Computed values

DFT (PBE) gives bcc Li (at 1 GPa) a bulk modulus B of 17 GPa. Experimentally, Li (Im-3m) at ambient pressure has a bulk modulus of 11.6 GPa (experimental value quoted from Kittel's table).

DFT (PBEsol) gives BAl2As2Sb (I-4m2, tetragonal) (remark: without LO-TO splitting) a highest Γ-point phonon frequency of 559 1/cm.

DFT (PBEsol) predicts that ScInN2 (P-4m2) has a formation energy per atom of -0.88 eV atom⁻¹.

DFT-LDA predicts that 2H-Ag has a min. optical phonon freq. at Γ (imag. as negative) of 75.35 1/cm.

DFT (PBE) gives Lu (P63/mmc, hexagonal) (+3% biaxial strain in the (0001) plane) (remark: without LO-TO splitting) a highest Γ-point phonon frequency of 124 1/cm.

DFT (PBE) gives marcasite-type OsP2 (remark: doubtful) a reciprocal of the direction-averaged inverse hole effective mass of 1.057 m0.

DFT (PBEsol) predicts that Ruddlesden-Popper Sr2TiO4 (I4/mmm) (-3% biaxial strain in the (001) plane) has a reciprocal of the direction-averaged inverse hole effective mass of 1.355 m0, a strain-induced change in total energy of 24.06 meV atom⁻¹ and a mean in-plane stress (negative in compression) of -10.00 GPa.

revPBE gives NaLi5Sb2 (P3m1, trigonal) a reciprocal of the direction-averaged inverse hole effective mass of 0.440 m0.

PET-OMAD-S (machine-learned potential) gives omega-phase Ti a second-order elastic constant C44 of 37.39 GPa, a ν_VRH of 0.283, a polycrystalline longitudinal elastic wave velocity v_l of 5.944 km/s, a polycrystalline shear wave velocity of 3.269 km/s and an elastic Debye temperature θ_D of 426.5 K. In the lab, it shows a C44 of 70.5 GPa (300 K, measured polycrystal stiffness). In the lab, Ti (P63/mmc) shows a Poisson's ratio of 0.31 (polycrystal, 298 K), a longitudinal speed of sound of 6000 m/s, or 6 km/s (293 K), a transverse speed of sound of 3125 m/s, or 3.125 km/s (298 K) and a Debye temperature of 420 K (low-temperature value).

DFT-LDA gives B2AsSb (R3m, rhombohedral) an electron effective mass of 0.29 m0.

DFT-LDA gives C40 NbSi2 (P6422, hexagonal) a formation energy per atom of -0.64 eV atom⁻¹. In experiments on it, the formation enthalpy is -161 kJ/mol (give or take 0.017, at 298 K).

DFT (PBEsol) gives AlB2-type MoB2 (at 20 GPa) a second-order elastic constant C13 of 321.5 GPa, a second-order elastic constant C33 of 492.1 GPa, a second-order elastic constant C44 of 211.7 GPa, a ν_VRH of 0.286, a polycrystalline longitudinal elastic wave velocity v_l of 9.136 km/s and a polycrystalline shear wave velocity of 5.002 km/s.

DFT (PBEsol) predicts that cubic perovskite CsHgF3 (at 5 GPa) has a min. optical phonon freq. at Γ (imag. as negative) of 47.28 1/cm.

DFT (PBEsol) gives Ag3Ga (P-3m1, trigonal) a phonon-induced electrical resistivity in the c direction at 300 K of 5.644 uOhm cm, an electron-phonon interaction constant lambda of 0.378 and an electronic mean free path ℓ at 300 K of 17.47 nm.

BLYP gives cubic BAs (F-43m) a theoretical energy band gap of 1.45 eV. In experiments on it, the band gap is 1.82 eV (zincblende).

GW (G₀W₀@PBE) predicts that KO3Br (R3m, rhombohedral) (+3.6% biaxial strain in the (0001) plane) has a theoretical energy band gap of 6.42 eV.

r2SCAN meta-GGA predicts that Al2AsP (P-4m2, tetragonal) has a volume per atom of 21.7 Å3/atom.

LAK predicts that zinc-blende GaAs (F-43m, cubic) (+4.5% biaxial strain in the (001) plane, other dimensions held) (remark: doubtful: the gap is so narrow that the bands may be crossed or inverted) has a theoretical energy band gap of 0.14 eV. Experiment gives unstrained GaAs (F-43m) a band gap of 1.43 eV (bulk).

PET-OMAD-S (machine-learned potential) gives gamma-TiAl (P4/mmm, tetragonal) a Hill shear modulus of 62.61 GPa, a Young's modulus E in the Hill approximation of 157.1 GPa, a second-order elastic constant C11 of 171.3 GPa, a second-order elastic constant C12 of 59.09 GPa, a second-order elastic constant C13 of 83.79 GPa and a second-order elastic constant C33 of 167.8 GPa. When TiAl (γ, P4/mmm) is measured, the shear modulus is 75.7 GPa (298 K) and the Young's modulus is 175 GPa.

DFT (PBEsol) gives CdSO4 (I-4, tetragonal) (remark: doubtful) a lattice constant c of 7.618 Å.

DFT-LDA predicts that Mg2PI (R-3m, rhombohedral) has an electron effective mass of 0.26 m0.

DFT (PBEsol) gives Mo3Al (Immm) (remark: without LO-TO splitting) a highest Γ-point phonon frequency of 374 1/cm.

r2SCAN meta-GGA gives KTcSe4 (I41/a, tetragonal) a D_calc of 3.875 g/cc, a mean nearest-neighbour distance of 2.452 Å, an a-axis length of 6.591 Å, a lattice constant c of 17.87 Å and a mean first-shell distance at the Se site of 2.263 Å.

HSE06@PBE predicts that AgInTe2 (I-42d) has a theoretical energy band gap of 0.88 eV. Experimentally, it has a band gap of 1.04 eV.